vdW-DF3-opt2 predicts that Nb substituting for Ta in Ti7TaC4 [R3m] (1 in 4) has a N(E) within ~0.4 eV of E_F of 0.594 states/eV per atom.
DFT-HSE06 gives a (100) slab of CaPd2Sn [Pna2_1, #33] (t_film = 7.5 Å) a N(E) within ~0.2 eV of E_F of 0.435 states/eV per atom.
DFT-PBEsol predicts that a Sn-for-Zn substitution in Mg3PtPd2Zn3 [P-62m, #189] (on 1 of 9 sublattice sites) has a N(E) within ~0.4 eV of E_F of 0.347 states/eV per atom.
DFT-r2SCAN gives a (111) slab of Sc2Ir6B [Fm-3m, #225] (t_film = 13.8 Å) a work function of 5.2 eV.
DFT-PBEsol gives NiAs-type CoS [P63/mmc] a V/N of 12 Å³/atom. In experiments on it, the volume is 12.66 Å³/atom (diffraction).
DFT-PBEsol gives Pd substituting for Ru in CsCl-type RuSi [Pm-3m] (1 in 16) a N(E) within ~0.4 eV of E_F of 0.297 states/eV per atom.
DFT-HSE06 gives an Ag-for-Au substitution in Au2Sn3 [R-3c, #167] (on 1 of 12 sublattice sites) a substitution energy E_sub of 0.6 eV.
HSEsol gives Ba2Zn7Al [P-4m2, #115] a B_0 of 47 GPa.